Computed values

Crystal; Symmetry; System; Method; Remark; Result; lab value
BaCa2Y; P4/mmm; -; r2SCAN meta-GGA; -; "lattice parameter a 4.238 Å; length of lattice vector c 9.838 Å; density 2.879 g/cm³; mean nearest-neighbor separation 3.763 Å"; -
barium copper nickel oxide Ba2CuNiO4; No. 12; -3% biaxial strain in the (001) plane; SevenNet-l3i5+D3(BJ) (machine-learned potential); -; "E(ε) − E(0) 16.41 meV/atom; ⟨σ_∥⟩ (tension positive) -5.738 GPa"; -
Lu4S3O4; Amm2; -; DFT (PBEsol); -; "lowest zone-center optical phonon frequency (negative if imaginary) 85.28 1/cm; average high-frequency dielectric constant 6.771; mean long-wavelength refractive index 2.602"; -
NaSrZnBi; F-43m; on the lattice of NaSrHgBi; vdW-DF2; -; lowest zone-center optical phonon frequency (negative if imaginary) 57.84 1/cm; -
barium gold silicide BaAu3Si; No. 160; -; PET-MAD-S 1.6 (machine-learned potential); doubtful: the cell is unstable against strain in DFT; "elastic tensor component C11 108.8 GPa; elastic tensor component C12 88.05 GPa; elastic tensor component C13 49.73 GPa; elastic tensor component C33 89.15 GPa; elastic tensor component C44 -10.25 GPa"; -
15R-zinc sulphide; -; +4.5% biaxial strain in the (0001) plane; r2SCAN meta-GGA; doubtful: a label or description may not fit the structure that was computed; "mean κ_lat (T = 300 K) 15.13 W/mK; basal-plane (⊥ c) lattice thermal conductivity at T = 300 K 15.11 W/mK; κ_L,c(300 K) 15.18 W/mK; average κ_L at 300 K (isotopically pure) 15.67 W/mK"; "ZnS (cubic, F-43m): thermal conductivity = 27 W/(m K) (single crystal, undoped); unstrained ZnS (F-43m): thermal conductivity = 27 W/(m K) (300 K); unstrained ZnS (wurtzite, P63mc): thermal conductivity = 27 W/(m K) (in the basal plane)"
intermetallic Ta3AgAu2; No. 12; -; DFT (PBEsol); -; "near-Fermi-level density of states (DOS, window half-width ≈ 0.4 eV) 0.789 states/eV per atom; G_Hill 75.96 GPa; E_Hill 202.9 GPa; ω_max(Γ) of the simulation cell 170.9 1/cm; mixing energy relative to TaAu and TaAg in the P4/mmm structure -12.31 meV/atom; ν_VRH 0.336"; -
ordered In0.4Ga0.2Al0.4Sb; No. 160; -; r2SCAN meta-GGA; doubtful: the gap is so narrow that the bands may be inverted; conduction-band effective mass 0.04 m_0; -
SnGe9Si2; P3m1; -; DFT (PBEsol); without LO-TO splitting; top zone-centre optical mode 375 1/cm; -
AuNiO2; P63/mmc; on the lattice of AuRhO2; PBEsol+SOC; -; "near-Fermi-level density of states (DOS, window half-width ≈ 0.2 eV) 0.557 states/eV per atom; maximum spin magnetic moment on a single atom 0.833 μB; maximum absolute m_orb over all atomic sites 0.080 μB"; -
MgNbIrNi; F-43m; -; DFT-LDA; -; volume per atom 14.4 A^3/atom; -
intermetallic Ru2CuAl; No. 123; -; r2SCAN meta-GGA; -; volume per atom 12.9 A^3/atom; -
Mg1 Pb4 S4 Se1; No. 12; -; PET-OMAD-S (machine-learned potential); -; bulk modulus 49 GPa; -
strontium zirconium oxide Sr6ZrO8; No. 225; at 4 GPa; r2SCAN meta-GGA; -; theoretical lowest direct band-gap energy E_dir 4.395 eV; -
calcium platinum phosphide CaPt3P; No. 99; -; HSE06 hybrid DFT; -; volume per atom 17.4 A^3/atom; -
SiGe3O8; P-4; -; DFT (PBEsol); -; "ω_max(Γ) of the simulation cell 1008 1/cm; mixing energy relative to SiO2 and GeO2 in the I-42d structure 8.870 meV/atom"; -